Task: estimate the HSE06+D3 result for P (space group R-3m) (+2.4% uniaxial strain along [0001]).
Answer: calculated minimum direct band gap 4.172 eV, strain-induced change in total energy 0.333 meV atom⁻¹ and applied uniaxial stress (σ > 0 for tension) 0.178 GPa
Experiment gives unstrained P (orthorhombic black phosphorus (A17), Cmce) a band gap of 0.35 eV.

Q: What does PBEsol give for monoclinic Li₆N₈NbPb₄Ta (space group C2)?
A: The calculated minimum direct band gap is 1.740 eV.

Task: estimate the N12 result for monoclinic Pb₃S₂Sn₃Te₄ (space group Pm) (+0.5% uniaxial strain parallel to [100]) (remark: doubtful: the gap is so narrow that the bands may be crossed or inverted).
Answer: calculated minimum direct band gap 0.107 eV

Q: What does HSE06 give for triclinic ordered HgTe₀.₅S₀.₅ (space group P1)?
A: The calculated minimum direct band gap is 1.340 eV.

Task: estimate the LC-ωPBE result for triclinic C₅H₆N₂O₄ (space group P1̄) (3 GPa).
Answer: calculated minimum direct band gap 10.62 eV

Q: What does MN12-SX give for cubic Ca₄NaO₁₂Ta₃ (space group Im3̄m)?
A: The calculated minimum direct band gap is 4.939 eV.

Q: What does HSE06+D3(BJ) give for C7H4Cl2Se (space group P21/m)?
A: The calculated minimum direct band gap is 1.867 eV.

Q: What does r2SCAN give for triclinic AlCl₅H₂ (space group P1)?
A: The calculated minimum direct band gap is 6.129 eV.

Q: What does HSE06 give for tetragonal Cd₂GaLiTe₄ (space group I4̄)?
A: The calculated minimum direct band gap is 1.847 eV and the hole effective mass (harmonic mean over directions) is 0.306 m_e.

Q: What does HSE06 give for monoclinic AsBiO₂Sr₂Te₃ (space group Cm)?
A: The calculated minimum direct band gap is 1.540 eV.

Q: What does HSE06 give for triclinic AgAuGa₂Te₈ (space group P1̄) (remark: doubtful: it relaxed to a cell whose proportions differ from the given one's by over 8%)?
A: The calculated minimum direct band gap is 0.392 eV.

Task: estimate the WC result for trigonal Ag₂BaMgO₈P₂ (space group P3̄).
Answer: calculated minimum direct band gap 3.039 eV

Q: What does HSE06+D3 give for monoclinic C₂₈H₁₆N₂ (space group C2/c) (6 GPa)?
A: The calculated minimum direct band gap is 2.057 eV.

Q: What does DD-RSH-CAM give for monoclinic O₂Si (space group P2₁/c) ((100) in-plane biaxial strain of -2.25%, no out-of-plane cell relaxation)?
A: The calculated minimum direct band gap is 10.98 eV.
When unstrained O2Si (P42/mnm) is measured, the optical gap is 8.75 eV (single crystal, 290 K, optical absorption threshold).

Q: What does r2SCANh give for rhombohedral Cl₆In₂PbZn (space group R3̄)?
A: The calculated minimum direct band gap is 3.542 eV.

Q: What does r2SCAN give for orthorhombic Ag₂BaSeSiTe₃ (space group Cmm2)?
A: The calculated minimum direct band gap is 0.562 eV.

Task: estimate the TASK result for orthorhombic Ga₂GeO₅ (space group Cmcm).
Answer: calculated minimum direct band gap 4.712 eV

Q: What does N12 give for Ge2S3Se (space group Pm)?
A: The calculated minimum direct band gap is 0.419 eV.

Q: What does PBEsol give for In2Cu2Hf2Se5S (space group Pm) (-3% uniaxial strain along [100]) (remark: doubtful: the gap is so narrow that the bands may be crossed or inverted)?
A: The calculated minimum direct band gap is 0.098 eV.

Q: What does SCAN give for rhombohedral Cd₅Mg₂Te₇ (space group R3m) (-1.6% uniaxial strain parallel to [0001])?
A: The calculated minimum direct band gap is 1.313 eV.

Q: What does HSE06 give for orthorhombic Ag₂O₄U (space group Cmmm)?
A: The calculated minimum direct band gap is 2.518 eV.

Q: What does TPSSh give for kesterite-type Cu₂S₄SnZn?
A: The calculated minimum direct band gap is 1.073 eV.

Q: What does DD-r2SCANH give for triclinic C₃H₆N₁₀O₃ (space group P1) (4 GPa)?
A: The calculated minimum direct band gap is 3.452 eV.

Task: estimate the revM11 result for MgCd2Cl6 (space group C2/m).
Answer: calculated minimum direct band gap 10.72 eV

Task: estimate the r2SCAN result for tetragonal Mg₂SnTe₄ (space group I4̄2m).
Answer: calculated minimum direct band gap 1.603 eV

Q: What does HSEsol give for rock-salt ZnO (space group Fm-3m) (-1% uniaxial strain along [111])?
A: The calculated minimum direct band gap is 3.827 eV.
In the lab, unstrained ZnO (P63mc) shows a band gap of 3.3 eV (298 K).

Task: estimate the HSE06 result for tetragonal HgS₂TeZn₂ (space group I4̄m2) (3 GPa).
Answer: calculated minimum direct band gap 1.453 eV and hole effective mass (harmonic mean over directions) 0.263 m_e

Task: estimate the r2SCAN+D3(BJ)-ATM result for C8H6N2O2Se4 (space group P-1) (on the lattice of C8H6N2O2S4).
Answer: calculated minimum direct band gap 0.764 eV

Q: What does HSE06 give for trigonal CdHg₃Se₈Zn₄ (space group P3m1) (biaxial ε_∥ = -0.8%, (101̄0) plane)?
A: The calculated minimum direct band gap is 0.703 eV, the strain-induced change in total energy is 0.943 meV atom⁻¹ and the mean biaxial stress (tension positive) is -0.719 GPa.

Task: estimate the SCAN0 result for trigonal LuN₂Y (space group P3̄m1).
Answer: calculated minimum direct band gap 2.558 eV

Task: estimate the HSE06@PBE result for RbCdCO3H (space group P-6m2).
Answer: calculated minimum direct band gap 2.663 eV

Q: What does WC give for orthorhombic AsGa₅N₂P₂ (space group Imm2) (-1% uniaxial strain parallel to [010])?
A: The calculated minimum direct band gap is 0.406 eV.